According to r²SCAN, Ge$_{\mathrm{Sb}}$ (next to 4 Al) in Al$_2$GaSb$_3$ (space group I$\bar{4}$m2) (1/15 substitution) has a substitution energy E$_{sub}$ of 1.0 eV. According to LDA, a nanosheet of BiSb$_2$ScTe$_6$ (space group Cm) (thickness of 2 layers) has a m$_h$* (harmonic average over directions) of 0.885 m0. Experimentally, CaMgSi (Pnma) has a volume of 22.93 Å³/atom (296 K, diffraction). At the PBEsol level, CaMgSi (space group Pnma) shows an average volume per atom of 22 A^3/atom. According to r²SCAN+D3(BJ), GaInSe$_2$ (space group R3m) has a m$_h$* (harmonic average over directions) of 0.200 m0. According to LDA, the (110) surface of Ni3Cd2Sn2 (space group C2/m) (11.6 Å film) has an E$_{vac}$ − E$_F$ of 4.4 eV. According to PBE, the (010) surface of SnGeSb2Te5 (space group Cm) (12.2 Å film) has a valence band maximum below the vacuum level of 4.5 eV. At the r²SCAN+rVV10 level, a nanosheet of Ge$_2$Sb$_4$SeTe$_7$ (space group Cm) (thickness of 2 layers) shows a cleaving energy of 0.3 J m⁻². According to LDA, AsPTa(100) surface (space group C2/m) (thickness t = 15.9 Å) (remark: doubtful: it includes the strain energy of another functional's geometry) has a surface energy per unit area of 1.9 J m⁻². According to r²SCAN, 3C-SiC (space group F-43m) has a largest normal-mode wavenumber at the simulation cell's Brillouin-zone center of 834.8 cm⁻¹. According to r²SCAN, a (110) film of RuIrSi2 (about 15 Å thick, with Pd for the outermost Ru) has a DOS near E$_F$ (about ±0.2 eV) of 0.212 states/eV per atom. According to PBE, a neutral Zn-on-In antisite in Ag6ZnIn (space group P4/mmm) (32-atom cell) has an average outward relaxation of the first-neighbor shell around the defect of -0.050 angstrom and a maximum host-atom displacement Δr$_{max}$ of 0.068 angstrom. At the PBE level, SeTe$_3$Zn$_4$ (space group Cm) shows a unit cell dimension a of 7.423 angstrom, a b-axis length of 4.289 angstrom, a c-axis lattice parameter of 14.19 angstrom, a mass density of 5.400 g/cm3, an average nearest-neighbor distance of 2.595 angstrom and an average distance from Te to its 4 nearest neighbors of 2.648 angstrom. At the PBE level, the (010) surface of Li2PdO2 (space group Immm) (7.6 Å film) shows a valence band maximum below the vacuum level of 4.1 eV. At the PBE+D3 level, Cd$_2$HgS$_2$Se(11$\bar{2}$0) surface (space group P3m1) (thickness t = 6.3 Å) (remark: doubtful: it includes the strain energy of another functional's geometry) shows a surface energy per unit area of 0.5 J m⁻². At the AM05 level, PSe$_5$TiTl (space group C2/m) shows an average volume per atom of 29 A^3/atom. At the r²SCAN level, N$_4$Si$_2$Sn(010) surface (space group P2$_1$/m) (thickness t = 7.6 Å) shows an average nearest-neighbor distance of 1.734 angstrom, a separation of the film's two opposite outermost atomic planes of 6.618 angstrom and a smallest interatomic separation of 1.605 angstrom. According to r²SCAN+D3(BJ), the (110) surface of CsCl-type CsBr (space group Pm-3m) (9.0 Å film) (remark: doubtful: it includes the strain energy of another functional's geometry) has a surface energy per unit area of 0.2 J m⁻². According to PBE, fct FePt(101) surface (thickness t = 8.7 Å) has a DOS near E$_F$ (about ±0.2 eV) of 0.876 states/eV per atom, a spin polarization near E$_F$ of -55.66 % and a maximum local spin moment of 3.066 μ_B. According to PBEsol, a neutral P-on-Mn antisite in MnFeP2 (space group Pmn21) (32-atom cell) has an average outward relaxation of the first-neighbor shell around the defect of 0.104 angstrom and a maximum host-atom displacement Δr$_{max}$ of 0.215 angstrom. At the r²SCAN level, C54 Si$_2$Ti (space group Fddd) shows a DOS near E$_F$ (about ±0.2 eV) of 0.342 states/eV per atom. At the LDA level, a nanosheet of S$_4$SnTi (space group P2/m) (thickness of 3 layers) shows an E$_{vac}$ − E$_F$ of 6.5 eV. At the MACE-MPA-0 (machine-learned potential) level, InN$_3$Zr$_2$ (space group Immm) shows a bulk modulus B of 199 GPa. According to PBEsol, the (010) surface of FeCoB2 (space group Pmc21) (7.8 Å film) has an average nearest-neighbor distance of 1.911 angstrom, a separation of the film's two opposite outermost atomic planes of 6.730 angstrom and a smallest interatomic separation of 1.709 angstrom. According to PBE, rock-salt TiN (space group Fm-3m) has a DOS near E$_F$ (about ±0.2 eV) of 0.396 states/eV per atom and an average band velocity magnitude at E$_F$ of 7.404 10⁵ m/s. According to PBE, AlN$_4$Sc$_2$Y (space group C2/m) has a smallest interatomic separation of 2.185 angstrom. When Al2GaN3 (alloy, P63mc) is measured, the band gap is 4.87 eV (film, optical transmittance and reflectance). According to HSE06@PBE, Al$_2$GaN$_3$(100) surface (space group Cmc2$_1$) (thickness t = 14.1 Å) has a calculated bandgap energy of 4.1 eV. According to LDA, a nanosheet of H$_2$Mg$_4$O$_5$ (space group P$\bar{3}$m1) (1-layer) has a valence band maximum below the vacuum level of 3.9 eV. At the PBE+D3(BJ) level, As$_{\mathrm{S}}$ in tungstenite (S$_2$W) (space group P6$_3$/mmc) (doped at 1 in 16, biaxially strained by +2.4% in the (0001) plane) shows a unit cell dimension a of 3.229 angstrom, a c-axis lattice parameter of 11.96 angstrom, an average bond length at the dopant site (3 nearest neighbors) of 2.542 angstrom and a ΔV$_{atom}$/V$_{atom}$ of -0.747 %. At the SevenNet-0+D3(BJ) (machine-learned potential) level, GaIn$_3$S$_2$Se$_2$ (space group P3m1) shows a Hill-averaged shear modulus G$_H$ of 14.62 GPa, a Hill-averaged Young's modulus of 38.43 GPa, a C11 of 75.18 GPa, a C12 of 31.90 GPa, a C13 of 13.41 GPa and a C33 of 52.70 GPa. As measured, O2Sn (P42/mnm) has an ionisation energy of 8.6 eV. According to PBEsol, the (100) surface plane of cassiterite (O$_2$Sn) (thickness t = 7.2 Å) has a valence band maximum below the vacuum level of 8.0 eV. At the HSE06 level, AlInP$_2$(11$\bar{2}$0) surface (space group R3m) (thickness t = 8.0 Å) shows a valence band maximum below the vacuum level of 5.9 eV. When SiO2 (phase not stated) is measured, the electron affinity is 0.9 eV. According to PBEsol, the (100) surface of stishovite (SiO2) (space group P42/mnm) (6.3 Å film) has an EA of 4.1 eV.